DFT results

## Sn3S2Se4 (P3m1)
PET-OMAD-S+D3(BJ) (machine-learned potential) results
remark: doubtful: it relaxed to a cell whose proportions differ from the given one's by over 8%
volume: 22.7 Å³/atom

## ordered AlAs<sub>0.75</sub>Sb<sub>0.25</sub> (No. 25), -0.8% biaxial strain in the (100) plane
PET-MAD-S 1.6 (machine-learned potential) results
softest optical mode frequency at q = 0 (negative if unstable): 69.47 cm^-1

## WSnSe4 (Pmn21), at 2 GPa
rev-vdW-DF2 results
density of electronic states g(E) within roughly 0.4 eV on either side of the Fermi level: 0.429 states/eV per atom

## Cr3 Ga1 O1 (No. 221)
PBE results
volume: 11.2 Å³/atom

## C4 Mo1 Ta3 (No. 221)
PET-OMat-S (machine-learned potential) results
volume: 11.0 Å³/atom

## ordered PdTe<sub>0.5</sub>Se<sub>1.5</sub> (No. 4), -1.5% biaxial strain in the (010) plane
PBEsol results
volume: 20.3 Å³/atom

## Sn2GeSiO8 (Pm)
SevenNet-0+D3(BJ) (machine-learned potential) results
softest optical mode frequency at q = 0 (negative if unstable): 115.1 cm^-1

## Ta1 Ti1 W2 (No. 216)
PBEsol results
bulk modulus K: 236 GPa

## O4 Ta1 V1 (No. 65)
r²SCAN+rVV10 results
density of electronic states g(E) within roughly 0.2 eV on either side of the Fermi level: 0.333 states/eV per atom
spin polarisation in the vicinity of the Fermi level: 99.99 %
largest on-site spin moment: 1.823 μB

## chalcopyrite AgInSe<sub>2</sub> (No. 122)
MACE-MPA-0+D3(BJ) (machine-learned potential) results
volume: 27.8 Å³/atom
experiment: volume = 27.00 Å³/atom (diffraction)

## Ba5 Mn2 O10 Sc1 (No. 139)
PBE+U results
lattice parameter a: 5.512 angstrom
c-axis length: 19.10 angstrom

## ZnHgSeTe (R3m), on the lattice of CdHgSeTe
MACE-MPA-0 (machine-learned potential) results
softest optical mode frequency at q = 0 (negative if unstable): 38.63 cm^-1

## beta-Mg3As2 (P-3m1)
PBE0 results
calculated E<sub>g</sub> (direct): 2.380 eV
experiment: Mg3As2 (cubic, Ia-3): band gap = 2.6 eV

## ScTaO4 (Cmc21)
LDA results
remark: doubtful
hole effective mass (harmonic mean over directions): 1.444 m_e

## Cd2 Mg1 S4 Sn1 (No. 156)
r2SCAN results
volume: 26.6 Å³/atom

## Sr2NbPbO6 (P4/mmm)
PBE results
remark: doubtful: it includes the strain energy of another functional's geometry
heat of formation: -2.27 eV/atom

## alpha-Ga, +0.5% biaxial strain in the (100) plane
PBEsol results
remark: doubtful: the k-mesh, or the interpolation on it, may be too coarse; without LO-TO splitting
highest optical phonon frequency at Γ: 239 cm^-1
experiment: unstrained Ga (Cmce): highest zone-centre phonon = 246 cm⁻¹ (Raman scattering)

## Al2 O3 (No. 160), +1.6% uniaxial strain along [0001]
PBE+D3 results
remark: doubtful
volume: 9.3 Å³/atom
experiment: unstrained Al2 O3 (R-3c): volume = 8.49 Å³/atom (diffraction)

## c-BN, +3% uniaxial strain along [111], other dimensions held
r2SCAN results
strain energy: 15.28 meV per atom
applied uniaxial stress (σ > 0 for tension): 27.23 GPa

## O6 Sr2 Ti1 Zr1 (No. 99)
PBE results
volume: 13.7 Å³/atom

## GaAlSb2 (P3m1)
PBE results
bulk modulus K: 47 GPa

## WMoN2 (P-6m2)
PET-MAD-S 1.6 (machine-learned potential) results
remark: without LO-TO splitting
highest optical phonon frequency at Γ: 496 cm^-1

## Al2 Ga1 In1 Se6 (No. 8)
MACE-MPA-0 (machine-learned potential) results
remark: without LO-TO splitting
highest optical phonon frequency at Γ: 406 cm^-1

## hcp Pd (P63/mmc)
optB86b-vdW results
volume: 15.0 Å³/atom
experiment: Pd (Fm-3m): volume = 14.71 Å³/atom (diffraction)

## Ca2NH (P-6m2), at 6 GPa
PBEsol results
remark: doubtful
electron effective mass m*: 3.84 m_e

## Al1 Ga1 P1 Sb1 (No. 6)
PBEsol results
softest optical mode frequency at q = 0 (negative if unstable): 51.50 cm^-1

## LaNi2P2 (I4/mmm)
PBEsol results
heat of formation: -1.08 eV/atom

## hexagonal close-packed Nb
r2SCAN results
density of electronic states g(E) within roughly 0.2 eV on either side of the Fermi level: 1.306 states/eV per atom

## alpha-cristobalite GeO<sub>2</sub> (No. 92)
PBE results
remark: doubtful
avg. NN distance r<sub>NN</sub>: 1.765 angstrom

## Ag1 Cl2 Cu1 (No. 115)
vdW-DF-cx results
remark: doubtful: it relaxed to a cell whose proportions differ from the given one's by over 8%; without LO-TO splitting
highest optical phonon frequency at Γ: 248 cm^-1

## Pb3SnS4 (P4/mmm), on the lattice of Pb3SnSe4
PBEsol0 results
calculated E<sub>g</sub> (direct): 1.335 eV

## KBiHf2O6 (P4/mmm)
PBEsol results
lattice parameter a: 4.092 angstrom
c-axis length: 8.215 angstrom
mass per unit volume: 8.465 g/cm^3
avg. NN distance r<sub>NN</sub>: 2.207 angstrom